Simulation summary

1. monoclinic Pb2Ni3O8 [C2/m, #12]: r2SCAN+U largest local moment 1.69 Bohr magnetons, volume magnetization μ_0M 0.00 T, energy change from FM to the most stable non-FM ordering -26 meV per magnetic atom
2. cubic CaMn7O12 [Im-3, #204]: PBE cell volume per atom 10.1 Å³/atom; vs measured: CaMn7O12 (R-3): volume = 10.01 Å³/atom (250 K, diffraction)
3. Be11B2C5 [P3m1]: diffusion Monte Carlo on cohesion (with LDA's fixed nodes, against r2SCAN+rVV10) diffusion Monte Carlo correction to the cohesive energy -0.40 eV atom⁻¹
4. Na3LuF6 [R-3]: r²SCAN E_f -3.50 eV atom⁻¹
5. monoclinic Fe3CrO6 [Pc, #7]: r2SCAN+U mass density 5.22 g/cm^3, E_compound − E_competing phases 6 meV/atom
6. AgAl3Te5 [Cc]: r²SCAN E_f -0.50 eV atom⁻¹
7. hexagonal thulium oxide selenide [P63/mmc, #194]: r²SCAN cell volume per atom 16.4 Å³/atom
8. orthorhombic KIr4Ge2 [Cmmm, #65], ISPIN = 1: r²SCAN E_f -0.11 eV atom⁻¹